Computed values

[DFT (PBEsol)] Cs3Bi7Se12 in Cm: volume = 33 Å^3/atom [observed: volume = 33.29 Å³/atom (293 K, diffraction)]
[DFT (PBEsol)] Bi2RuFeO6 in C2/m, at 3 GPa (remark: doubtful): volume = 12 Å^3/atom
[DFT (PBE)] β-NiZn in Pm-3m, -1.2% uniaxial strain along [001]: volume = 12 Å^3/atom [observed: unstrained NiZn (Pm-3m): volume = 12.30 Å³/atom (diffraction)]
[DFT (PBE)] BaC2 in R-3m: volume = 20 Å^3/atom
[DFT (PBE)] tetragonal scandium tantalate in No. 115: volume = 11 Å^3/atom
[DFT-LDA] orthorhombic Co-Au-In-Sn compound Co₃Au₃InSn in No. 25: volume = 16 Å^3/atom
[SevenNet-l3i5 (machine-learned potential)] tetragonal In₂AsSb in No. 99, space group Pmm2 prior to optimization: volume = 27 Å^3/atom
[DFT (PBEsol)] LiMg2 in P-3m1, +2.25% uniaxial strain along [11-20]: volume = 22 Å^3/atom
[CHGNet 0.3.0 (machine-learned potential)] orthorhombic lutetium palladium germanide (Lu₄PdGe₈) in No. 25: volume = 20 Å^3/atom
[MACE-MPA-0 (machine-learned potential)] orthorhombic tungsten molybdenum nitride (WMoN₂) in No. 25, uniaxially strained by -0.5% along [001]: volume = 10 Å^3/atom
[DFT (PBEsol)] trigonal sodium palladium carbide (Na₂PdC₂) in No. 164, -2% (0001) biaxial strain: volume = 17 Å^3/atom
[DFT-LDA] cubic scandium mononitride, uniaxially strained by -0.8% along [110]: volume = 11 Å^3/atom [observed: unstrained ScN (Fm-3m): volume = 10.94 Å³/atom (diffraction)]
[PET-OMat-S (machine-learned potential)] rhombohedral bismuth ruthenium iron oxide (BiRuFe₂O₆) in No. 146, pressurized to 5 GPa (remark: not the ground state): volume = 12 Å^3/atom
[BLYP] Pb2ZrTiO6 in R3m: volume = 14 Å^3/atom
[DFT (PBEsol)] tetragonal CsCuClI in No. 123: volume = 39 Å^3/atom
[MACE-MPA-0 (machine-learned potential)] scheelite-type barium tungstate: volume = 18 Å^3/atom
[DFT (PBE)] In3GaTe4 in I422, at 0.5 GPa: volume = 31 Å^3/atom
[rev-vdW-DF2] trigonal MoSnS₂Se₂ in No. 156: volume = 22 Å^3/atom
[DFT (PBE)] cubic zirconium cobalt germanide (Zr₄Co₇Ge₆) in No. 229, uniaxially strained by +1.5% along [001]: volume = 14 Å^3/atom
[SevenNet-l3i5 (machine-learned potential)] B2 MnNi: volume = 12 Å^3/atom [observed: volume = 13.23 Å³/atom (diffraction)]
[DFT (PBE)] orthorhombic magnesium cadmium zinc oxide (MgCd₂Zn₃O₆) in No. 21, -1% (010) biaxial strain: volume = 14 Å^3/atom
[DFT (PBEsol)] orthorhombic gallium aluminum arsenide (GaAl₅As₆) in No. 25, uniaxially strained by -1% along [010]: volume = 23 Å^3/atom
[r2SCAN+rVV10] Ba2TiPbO6 in Amm2, -1.5% uniaxial strain along [100]: volume = 14 Å^3/atom
[DFT (PBE)] monoclinic zinc tin oxide (ZnSnO₂) in No. 6: volume = 16 Å^3/atom